Computed values

face-centered cubic Pd; TPSS; volume: 14.9 A^3/atom [lab value: volume 14.75 Å³/atom (diffraction)]